Q: What does GGA-PBEsol give for zinc-blende boron arsenide (at 3 GPa) (remark: without LO-TO splitting)?
A: The highest-frequency Γ mode without LO–TO splitting is 707 cm⁻¹.
Measurements on BAs (zinc blende, F-43m) at ambient pressure find a highest zone-centre phonon of 697.7 cm⁻¹ (single crystal, Raman spectroscopy).

Q: What does GGA-PBE give for NbP2 (niobium diphosphide) (P6/mmm, hexagonal)?
A: The average DOS within approximately ±0.2 eV of the Fermi level is 0.704 states/eV per atom and the Fermi-surface average of vF is 6.251 10⁵ m/s.